Computed values

r²SCAN+U run on Sr3V5O12 (Ia-3d) finished: cell volume per atom = 13 Å³/atom
a search for surface states (r²SCAN) run on Cu4CdZnGe2S8 (P-42m) finished: calculated extent of unoccupied surface states into the band gap = 0.00 eV, calculated in-gap extent of occupied surface states above the bulk VBM = 0.00 eV, calculated energy range of the band gap covered by surface states = 0.00 eV
HSE run on Ti4CuN2 (Cmcm) finished: calculated Eg = 0.0 eV
r²SCAN run on AgAs2 (P2_1/c) finished: E_form = 0.0 eV/atom
r²SCAN run on (01-15) Li2CuAl2 surface (R-3m) finished: vacuum work function = 4.1 eV
r²SCAN+U+rVV10 run on Zn2V4O9 (P-1) finished: E_form = -2.3 eV/atom
the study of a defect (r²SCAN, along one configuration coordinate) run on ordered Ga0.125Al0.875N (Cm), point defect Zn_Al finished: full width at half height of the defect luminescence band at 300 K = 0.47 eV, Huang-Rhys factor of the defect = 6.4
r²SCAN run on thallium carbodiimide (P-1) finished: optical dielectric constant calculated with r2SCAN = 6.73
r²SCAN run on Ti2Ni3Ge (P6_3/mmc) finished: modulus of rigidity = 91 GPa, E = 236 GPa
r²SCAN run on Fe5Al4Si (P4/mmm) finished: ρ = 5.71 g/cm3, formation energy ΔEcp relative to the most competing phases = 28 meV atom⁻¹, cohesive energy Ec = 4.47 eV/atom, DOS at the Fermi level = 0.39 per eV per atom
the study of adsorption in HSE06 (starting from r²SCAN's structures) run on (111) SrRu2B2 surface (Fddd) finished: H adsorption energy (HSE06) = -0.977 eV
HSE run on monoclinic Cu2SiS3 (Cc) finished: E_form = -0.6 eV/atom
r²SCAN run on Li4Cu3Ni3Te2O16 (C2) finished: ρ = 5.18 g/cm3, formation energy ΔEcp relative to the most competing phases = 19 meV atom⁻¹, cohesive energy Ec = 4.21 eV/atom
a hydrogen-like model (on r²SCAN+rVV10's band mass) run on Cs4SCl2 (I4_1/amd), point defect Ba_Cs (remark: a hydrogen-like estimate) finished: HSE06 dopant donor ionization energy EC − ED = 0.14 eV, deepest defect energy level above the VBM or below the CBM, whichever is closer (DFT-HSE06) = 0.14 eV
r²SCAN run on monoclinic Pt3Si finished: cell volume per atom = 15 Å³/atom
r²SCAN run on Mg8Hg3RuS12 (P1) finished: E_form = -1.1 eV/atom
HSE run on Cu3MgNi4V16O48 (C2) finished: E_form = -2.2 eV/atom
r²SCAN run on (10-3) BiSc6Se3 surface (P2_1/m) finished: vacuum work function = 3.2 eV
r²SCAN+rVV10 run on NaInW2O8 (P2/c) finished: net magnetic moment μ = 0.0 μB per atom
r²SCAN run on CuAlSnSe4 (I-4) finished: ρ = 4.95 g/cm3, formation energy ΔEcp relative to the most competing phases = 4 meV atom⁻¹, cohesive energy Ec = 3.59 eV/atom
r²SCAN+rVV10 run on (211) antiperovskite La3PbC surface finished: E_surf = 1.1 J/m²
GGA-PBEsol run on ScCoSi (P-62m) finished: ρ = 5.19 g/cm3, formation energy ΔEcp relative to the most competing phases = 89 meV atom⁻¹, DOS at the Fermi level = 0.44 per eV per atom
HSE06+D3 run on Bi2Sn5S8 (P-3m1) finished: net magnetic moment μ = 0.0 μB per atom
r²SCAN run on Ba4Rh (Cmce) finished: specific surface energy of the easiest face in its most favourable termination = 0.25 J/m², work function of the most stable termination of the lowest-energy surface = 2.40 eV
r²SCAN run on Ba3Fe3N5 (P-1) finished: modulus of rigidity = 34 GPa, E = 88 GPa
G0W0 from HSE06 run on AgZn2GaS4 (I-42m), start: HSE06 finished: smallest direct quasiparticle gap from G0W0 on top of HSE06 = 3.24 eV, Eg^dir − Eg (HSE06+G0W0) = 0.00 eV
r²SCAN+rVV10 run on olivine-type sodium tetrachlorozincate finished: cell volume per atom = 24 Å³/atom
r²SCAN run on L12 Ni3Sn finished: calculated Eg = 0.0 eV; vs measured: Ni3Sn (P63/mmc): band gap 0 eV (a metal, no gap)
r²SCAN+rVV10 run on Ca2AgZn (P4/mmm), (110) surface finished: vacuum work function = 3.1 eV
HSE run on BaTeO3 (P21/m) finished: E_form = -1.9 eV/atom
the study of a defect (r²SCAN, against HSE06's band edges) run on Lu3ScS6 (R3), point defect Ca_Lu finished: E_f(defect) at EF = (EV + EC)/2 for the most favorable chemical potentials = 0.21 eV
r²SCAN run on Ho5Os2Te2 (Cmce) finished: cell volume per atom = 26 Å³/atom